{"compound": "RbAuSe", "space_group": "No. 63", "system": "+4.5% biaxial (001) strain at constant perpendicular cell length", "method": "GW (G0W0@PBE)", "theoretical E_gap [eV]": 3.0}
{"compound": "HgZn₃S₄", "space_group": "No. 115", "system": "+2.4% biaxial (001) strain at constant perpendicular cell length", "method": "Stillinger-Weber (force field)", "remark": "without LO-TO splitting", "highest phonon wavenumber at q = 0 (without LO–TO splitting) [1/cm]": 436}
{"compound": "Li4FeOsO6", "space_group": "C2", "method": "PBE+U", "E_form [eV/atom]": -2.0}
{"compound": "LaPb₃", "space_group": "No. 221", "method": "DFT (LDA)", "remark": "doubtful", "mean Fermi velocity ⟨vF⟩ [10⁵ m/s]": 5.098}
{"compound": "MoSeS", "space_group": "No. 12", "system": "-1% isotropic strain within the (100) plane", "lab value": "MoSeS (P3m1): optical gap 1.68 eV (film, 1 layer, photoluminescence)", "method": "GFN1-xTB (tight binding)", "remark": "doubtful: it relaxed to a cell whose proportions differ from the given one's by over 8%", "theoretical E_gap [eV]": 1.2}
{"compound": "GaF₃", "space_group": "No. 167", "lab value": "band gap 9.8 eV", "method": "HSE06@PBE", "theoretical E_gap [eV]": 6.9}
{"compound": "K₂HgBiF₆", "space_group": "No. 225", "method": "PET-MAD-S 1.6 (machine-learned potential)", "E_form [eV/atom]": -2.3}
{"compound": "Na2CdFeF7", "space_group": "Imma", "method": "DFT-r2SCAN", "largest on-site spin moment [Bohr magnetons]": 4.290}
{"compound": "MoWTe₄", "space_group": "No. 12", "system": "uniaxial [010] strain of +3.6%, laterally clamped", "method": "rev-vdW-DF2", "average distance from each atom to its closest neighbor [Å]": 2.732, "shortest W nearest-neighbour distance [Å]": 2.731, "distance from tungsten to the furthest atom in its first coordination sphere [Å]": 2.756}
{"compound": "Hf3BC2", "space_group": "I4/mmm", "method": "PET-OMAD-S (machine-learned potential)", "E_form [eV/atom]": -0.8}
{"compound": "WMoS₄", "system": "two-dimensional crystal, isotropic in-plane strain of +1%", "method": "DFT-PBEsol", "theoretical E_gap [eV]": 1.5}
{"compound": "Sr3V2O8", "space_group": "R-3m", "system": "+2.4% uniaxial strain along [0001], other dimensions held", "lab value": "unstrained Sr3V2O8 (R-3m): optical gap 3.75 eV (powder, diffuse reflectance edge)", "method": "DFT-PBEsol", "theoretical minimum direct band gap [eV]": 3.728}
{"compound": "alpha-Ge₃N₄", "method": "DFT-PBE", "theoretical minimum direct band gap [eV]": 2.025}
{"compound": "tetragonal Mn₂Sb", "space_group": "No. 129", "system": "-1.6% isotropic strain within the (001) plane", "method": "DFT-PBE", "strain perpendicular to the (001) plane [%]": 0.975}
{"compound": "Cs₃PtF₅", "space_group": "No. 127", "method": "DFT-r2SCAN", "E_form [eV/atom]": -2.5}
{"compound": "CdZn₂Se₃", "space_group": "No. 156", "system": "+0.5% [11-20] uniaxial strain", "method": "DFT-PBE", "me* [m_0]": 0.08}
{"compound": "CdZnTi₂O₆", "space_group": "No. 146", "system": "-1% isotropic strain within the (0001) plane", "method": "DFT-PBEsol", "strain perpendicular to the (0001) plane [%]": 0.991}
{"compound": "ilmenite-type MgSnO3", "space_group": "R-3", "method": "DFT-PBEsol", "elastic stiffness c33 [GPa]": 227.0, "elastic stiffness c44 [GPa]": 70.84}
{"compound": "WSiC₂", "space_group": "No. 156", "system": "25% unlike-species pairs, P3m1 ordering", "method": "DFT-PBEsol", "cell volume per atom [A^3/atom]": 11}
{"compound": "YSc2In2N5", "space_group": "R3m", "system": "-1.5% biaxial strain in the (0001) plane", "method": "WC", "me* [m_0]": 0.52}
{"compound": "Y₂MnCrO₆", "space_group": "No. 187", "method": "MACE-MPA-0 (machine-learned potential)", "cell volume per atom [A^3/atom]": 13}
{"compound": "AuGa", "space_group": "No. 65", "method": "rSCAN", "remark": "doubtful", "mean Fermi velocity ⟨vF⟩ [10⁵ m/s]": 12.03}
{"compound": "MgAl2SiO6", "space_group": "P-3m1", "system": "+1.5% biaxial strain in the (0001) plane", "method": "PBEsol+D3(BJ)", "theoretical E_gap [eV]": 1.1}
{"compound": "SrSnTi₂S₆", "space_group": "No. 123", "method": "MACE-MPA-0 (machine-learned potential)", "remark": "without LO-TO splitting", "highest phonon wavenumber at q = 0 (without LO–TO splitting) [1/cm]": 398}
{"compound": "SnGe₃", "space_group": "No. 187", "system": "-2% isotropic strain within the (0001) plane", "method": "GFN1-xTB (tight binding)", "strain energy [meV per atom]": 7.076, "direction-averaged in-plane stress σip (positive for tension) [GPa]": -2.118}
{"compound": "Hf₃ZrO₈", "space_group": "No. 121", "method": "DFT-PBEsol", "remark": "doubtful", "mh* (harmonic average over directions) [m_0]": 1.271}
{"compound": "B2 MgLa", "space_group": "No. 221", "lab value": "volume 31.05 Å³/atom (diffraction)", "method": "AM05", "cell volume per atom [A^3/atom]": 30}
{"compound": "SrCaTi₂O₆", "space_group": "No. 121", "system": "-3.6% isotropic strain within the (001) plane", "method": "DFT-PBEsol", "remark": "doubtful", "me* [m_0]": 0.95}
{"compound": "KFeSe2", "space_group": "C2/c", "system": "+1.5% biaxial strain in the (001) plane, other dimensions held", "lab value": "unstrained KFeSe2 (C2/c): ordered moment 3 μB (powder, for Fe, neutron diffraction)", "method": "DFT-PBEsol", "mh* (harmonic average over directions) [m_0]": 0.971, "largest on-site spin moment [Bohr magnetons]": 2.726, "strain energy [meV per atom]": 1.348, "direction-averaged in-plane stress σip (positive for tension) [GPa]": 0.612}
{"compound": "K₂TaNbO₆", "space_group": "No. 160", "system": "+2.25% isotropic strain within the (0001) plane", "method": "DFT-PBE", "strain energy [meV per atom]": 10.29, "direction-averaged in-plane stress σip (positive for tension) [GPa]": 5.526}
{"compound": "CdZn3S2Se2", "space_group": "R3m", "system": "-1.2% biaxial strain in the (11-20) plane", "method": "DFT-r2SCAN", "min. optical phonon freq. at Γ (imag. as negative) [1/cm]": 36.18, "orientationally averaged electronic relative permittivity εr,∞": 5.947, "mean long-wavelength refractive index": 2.439}
{"compound": "InGa₃P₄", "space_group": "No. 160", "system": "+2.4% isotropic strain within the (11-20) plane", "method": "r2SCAN+rVV10", "mh* (harmonic average over directions) [m_0]": 0.252}